According to PBEsol, LaZrSi in No. 129 has a theoretical bandgap of 0.00 eV.

According to AM05, Mo2IrAl9 in No. 149 has a volume of 14.8 Å³/atom.

At the LDA level, Ti3ZnCu2Ga6 in No. 12 (remark: doubtful: it includes the strain energy of another functional's geometry) shows a formation energy referenced to the P4/mmm phases of TiZnGa2 and TiCuGa2 of -8.749 meV/atom.

At the PET-MAD-S 1.6+D3(BJ) (machine-learned potential) level, ScPO4 in P21/c (remark: without LO-TO splitting) shows a highest-frequency Γ mode without LO–TO splitting of 897 cm^-1.

At the LDA level, Sb3GaS3Se3 in No. 146 (remark: doubtful: the cell is unstable against strain in DFT) shows a stiffness matrix element C11 of 61.11 GPa, a stiffness matrix element C12 of 53.08 GPa, a stiffness matrix element C13 of 31.03 GPa, a stiffness matrix element C33 of 43.87 GPa and a stiffness matrix element C44 of 4.21 GPa.

At the DSH level, RbIO3 in No. 31 (at the lattice parameters of CsIO3) shows a theoretical minimum direct energy gap of 5.311 eV and a median optical excitation energy of 10.08 eV. In experiments on unstrained RbIO3 (R3m), the optical gap is 4.0 eV (at an unstated temperature).

At the r²SCAN0 level, IrTeCl in No. 156 shows a theoretical minimum direct energy gap of 3.422 eV.

According to optB88-vdW, CdCuOS in P4/nmm (+1.5% biaxial strain in the (100) plane) has a volume of 16.8 Å³/atom.

According to PBEsol, AgInSeS in No. 24 has a ΔEf of -0.40 eV per atom.

At the PBEsol level, NbNiCuAl in No. 216 shows a volume of 13.4 Å³/atom.

At the optB86b-vdW level, CaLuGaSi in No. 38 (remark: doubtful) shows a mean carrier speed at the Fermi energy of 3.076 10⁵ m/s.

At the r2SCAN level, CdPb3Se4 in No. 221 (remark: doubtful: the cell and its end members may not have kept one structure) shows a formation energy referenced to the Fm-3m phases of PbSe and CdSe of 44.83 meV/atom.

At the mBEEF level, V4GaGe in No. 123 ((001) in-plane biaxial strain of -2%) shows a density of states N(E) averaged over approximately EF ± 0.2 eV of 0.658 states/eV per atom, an E(ε) − E(0) of 13.93 meV/atom and an average in-plane normal stress (+ tensile, − compressive) of -9.148 GPa.

According to HSE12, GaB2NAs2 in No. 156 has a theoretical bandgap of 1.13 eV.

According to r²SCAN+D4, cubic spinel ZnIn2O4 has a volume of 12.6 Å³/atom.

According to vdW-DF-cx, MoV2S6 in R-3 (on the lattice of MoSn2S6) has a net spin moment of 0.45 μB per atom.

At the optB86b-vdW level, Pb2HgSn2S5 in No. 166 (remark: doubtful: the gap is so narrow that the bands may be inverted) shows a conduction-band effective mass of 0.24 m_0.

At the HSE06 level, Ni2TaPO7 in No. 8 (remark: not the ground state) shows a largest local magnetic moment (spin contribution) of 1.766 Bohr magnetons.

According to HSE06, MgCdGe2As4 in I-4 (at 3 GPa) has a theoretical minimum direct energy gap of 1.321 eV.

According to Stillinger-Weber (force field), Hg3ZnSTe3 in R3m has a volume of 29.9 Å³/atom.

At the WC level, Hf2SnVO8 in Cmm2 shows a net spin moment of 0.08 μB per atom.

At the r2SCAN level, BaSr2ZnSi2O8 in No. 164 shows a conduction-band effective mass of 0.40 m_0.

According to LDA (VWN), NiIn2 in No. 140 (at the lattice parameters of IrIn2) has a density of states N(E) averaged over approximately EF ± 0.2 eV of 0.480 states/eV per atom.

According to PBEsol, W3Te4 in No. 176 ([1-100] axis strained by +3%, remaining dimensions unchanged) has a lowest zone-centre optic mode frequency (negative when imaginary) of 44.37 cm^-1.